Calculated properties

| compound | symmetry | system | functional | remark | result | measured |
|---|---|---|---|---|---|---|
| tetragonal ordered W0.5Mo0.5O3 | P4/n | -2% strain applied along the [100] axis | PET-OMat-S (machine-learned potential) | - | energy relative to the unstrained cell 2.494 meV/atom; uniaxial stress, positive in tension -2.850 GPa | - |
| MoCrGe2S2 | P2/m | - | DFT-PBEsol | - | density of states within about 0.4 eV of the Fermi level 0.609 states/eV per atom; largest spin moment on one atom 1.319 μB | - |
| monoclinic Ge3O8Ti | C2/m | in the SnGe3O8 lattice | DFT-PBE | - | mean distance to the nearest neighbour 1.939 Å; mean distance from the Ti site to its 6 nearest neighbours 1.991 Å | - |
| tetragonal ordered Hf0.75Zr0.25Se2 | I-42m | - | DFT-PBE | - | theoretical smallest direct gap 0.755 eV | - |
| orthorhombic WRuO4 (tungsten ruthenium oxide) | Cmmm | under biaxial strain of +2.4% in the (001) plane, other dimensions fixed | DFT-PBE | - | theoretical band gap 0.00 eV | - |
| tetragonal ZnIn2O4 (zinc indium oxide) | I4/mmm | - | DFT-PBEsol | - | density 7.171 g/cm³; mean distance to the nearest neighbour 1.968 Å; lattice constant a 3.818 Å; lattice constant c 11.41 Å; mean distance from the In site to its first shell of neighbours 2.011 Å | - |
| SeTeW | - | free-standing 2D crystal, +1.5% uniaxial strain along the shortest lattice vector | DFT-PBE | - | lattice constant a 3.412 Å; lattice constant b 6.255 Å; mean distance to the nearest neighbour 2.639 Å; height between the outermost atoms 3.762 Å; shortest distance from Te to its first shell of neighbours 2.849 Å; longest distance from Te to its first shell of neighbours 2.851 Å | - |
| orthorhombic TaVSe5 (tantalum vanadium selenide) | Cmmm | - | DFT-PBEsol | without LO-TO splitting | highest zone-center phonon 332 cm-1 | - |
| YSc6GaN8 | Pmm2 | - | DFT-PBE | doubtful: the gap is so narrow that the bands may be inverted | electron effective mass 0.26 m_e | - |
| monoclinic ordered Mg0.5Cd0.25Zn0.25Se | Pm | -2% strain applied along the [100] axis | PET-MAD-S 1.6 (machine-learned potential) | - | energy relative to the unstrained cell 2.155 meV/atom; uniaxial stress, positive in tension -1.307 GPa | - |
| orthorhombic PbSnO3 (lead tin oxide) | Amm2 | - | GW (G0W0@PBE) | - | theoretical smallest direct gap 3.656 eV | PbSnO3 (Fd-3m): band gap = 2.8 eV (powder, UV-vis diffuse reflectance) |
| cubic BaLaRu2O6 (barium lanthanum ruthenium oxide) | Fm-3m | - | SevenNet-l3i5 (machine-learned potential) | without LO-TO splitting | highest zone-center phonon 600 cm-1 | - |
| trigonal V3W4N7 (vanadium tungsten nitride) | P3m1 | - | PET-OMat-S (machine-learned potential) | - | volume 9.7 Å³/atom | - |
| rhombohedral ordered CdSn0.5Ge0.5O3 | R3 | - | DFT-PBE | - | lowest optical phonon at the zone centre (negative if imaginary) 78.62 cm⁻¹ | - |
| In2PBr | - | sheet, +1.2% biaxial strain in its plane | HSE06@PBE | - | theoretical smallest direct gap 1.362 eV | - |
| rhombohedral Sr3MgPtO6 (strontium magnesium platinum oxide) | R-3c | - | HSE06@PBE | - | theoretical smallest direct gap 4.297 eV | - |
| trigonal CEuSeZn2 | P3m1 | -1% equibiaxial strain in (0001) | DFT-PBE | - | lattice constant a 3.824 Å; lattice constant c 7.114 Å; density 6.887 g/cm³; mean distance to the nearest neighbour 2.328 Å; shortest distance from Zn to its first shell of neighbours 2.065 Å; longest distance from Zn to its first shell of neighbours 2.246 Å | - |
| cubic Ba2ZrFeO6 (barium zirconium iron oxide) | Fm-3m | at 6 gigapascals | DFT-PBEsol | - | density of states within about 0.2 eV of the Fermi level 0.368 states/eV per atom; spin polarisation near the Fermi level -99.48 %; largest spin moment on one atom 1.595 μB | - |
| orthorhombic HfTaSi2 (hafnium tantalum silicide) | Pmmm | - | AM05 | - | density of states within about 0.2 eV of the Fermi level 0.493 states/eV per atom; mean Fermi velocity 6.021 10⁵ m/s | - |
| fcc Ti | - | - | SCAN | - | elastic constant C44 72.08 GPa | - |
| Sn2S3Te | P3m1 | +1.2% biaxial strain in the (0001) plane | rev-vdW-DF2 | - | density of states within about 0.4 eV of the Fermi level 0.252 states/eV per atom | - |
| InGaAlN3 | Imm2 | +3.6% biaxial strain in the (001) plane | PET-OMat-S (machine-learned potential) | - | energy relative to the unstrained cell 19.59 meV/atom; mean in-plane stress, positive in tension 6.645 GPa | - |
| monoclinic Pb3Hg2S5 (lead mercury sulfide) | C2/m | - | vdW-DF-cx | - | electron effective mass 0.28 m_e | - |
| rhombohedral ordered Sc0.8Al0.2N | R-3m | - | PET-OMAD-S (machine-learned potential) | - | elastic constant C44 144.8 GPa; Poisson's ratio (Hill average) 0.203; longitudinal speed of sound in a polycrystal 9.760 km/s; transverse speed of sound in a polycrystal 5.958 km/s; elastic Debye temperature 892.9 K | - |